tetragonal LaVO$_{4}$ was studied in WC, where its calculated band gap equals 2.99 eV. When LaVO4 (monoclinic monazite, P21/c) is measured, the band gap is 3.5 eV (powder).
Within OFR2, Hf$_{2}$Nb$_{2}$CN$_{3}$ (space group Pmm2, #25) (remark: doubtful: it includes the strain energy of another functional's geometry) is found to have a formation enthalpy of -1.45 eV/atom.
intermetallic CaZr$_{2}$Ag$_{2}$ (space group I4/mmm, #139) (at the lattice parameters of CaZr$_{2}$Pt$_{2}$) was studied in DFT-r2SCAN, where its bulk resistivity × MFP, c direction equals 10.38 10⁻¹⁶ Ω m².
intermetallic TaPt$_{4}$ (space group I4/m, #87) was studied in DFT-r2SCAN, where its a-axis length equals 6.301 angstrom, its lattice constant c equals 3.924 angstrom, its ρ equals 20.49 g/cm³, its average nearest-neighbor distance equals 2.771 angstrom and its mean separation ⟨d⟩ between tantalum and its 12 closest neighbors equals 2.795 angstrom.
intermetallic AgSc$_{2}$Au (space group Fm$\bar{3}$m, #225) was studied in PET-OMAD-S (machine-learned potential), where its mean atomic volume equals 19.0 Å3/atom.
Within optB88-vdW, Pb3SiGe4 (space group R3m) is found to have a N(E) within ~0.2 eV of E$_{F}$ of 0.319 states/eV per atom.
intermetallic Sc$_{3}$Ru$_{2}$Ga (space group P4/mmm, #123) was studied in DFT-HSE06 (remark: without LO-TO splitting), where its maximum zone-center phonon frequency (no LO-TO splitting) equals 324 cm-1.
Within DFT-HSE06, Cu$_{2}$ZnSiSe$_{2}$Te$_{2}$ (space group Fmm2, #42) is found to have a formation enthalpy of -0.41 eV/atom.
Within DFT-r2SCAN, MgZn4Se3Te2 (space group Cm) (+1% biaxial strain in the (001) plane) is found to have a softest optical mode frequency at q = 0 (negative if unstable) of 51.26 cm-1, a direction-averaged optical dielectric constant of 6.482 and an isotropically averaged refractive index n(λ → ∞) of 2.546.
Within DFT (LDA), ordered Mg$_{0.25}$Cd$_{1.75}$C (space group P$\bar{4}$3m, #215) (remark: doubtful: it includes the strain energy of another functional's geometry) is found to have an energy relative to the composition-weighted average of Mg$_{2}$C and Cd$_{2}$C in their Fm$\bar{3}$m forms of -11.27 meV atom⁻¹.
Mg2SiGePSb3 (space group P1) was studied in DFT-HSE06, where its formation enthalpy equals -0.19 eV/atom.
Within HISS, titanium gallium silicide (TiGaSi) (space group Cmcm, #63) (remark: without LO-TO splitting) is found to have a maximum zone-center phonon frequency (no LO-TO splitting) of 418 cm-1.
Within SOGGA, PbGe$_{8}$Si$_{3}$ (space group P3m1, #156) is found to have a mean atomic volume of 22.9 Å3/atom.
Within r²SCAN+rVV10, ordered Rb$_{0.2}$Cs$_{0.8}$F (space group C2/m, #12) is found to have an effective mass of electrons of 0.42 m_0.
Within N12, NaGeSb (space group R3m) is found to have a Voigt–Reuss–Hill shear modulus of 16.75 GPa, an E$_{Hill}$ of 41.84 GPa, an elastic stiffness constant C$_{11}$ of 66.12 GPa, an elastic stiffness constant C$_{12}$ of 14.62 GPa, an elastic stiffness constant C$_{13}$ of 15.59 GPa and an elastic stiffness constant C$_{33}$ of 35.86 GPa.
Within DFT-r2SCAN, ordered LaCo$_{2}$BSi$_{0.5}$Ge$_{0.5}$ (space group Amm2, #38) is found to have a ρ of 7.009 g/cm³, an average nearest-neighbor distance of 2.265 angstrom, an a-axis length of 5.254 angstrom, a b-axis length of 5.253 angstrom, a lattice constant c of 10.91 angstrom and a mean separation ⟨d⟩ between germanium and its 4 closest neighbors of 2.297 angstrom.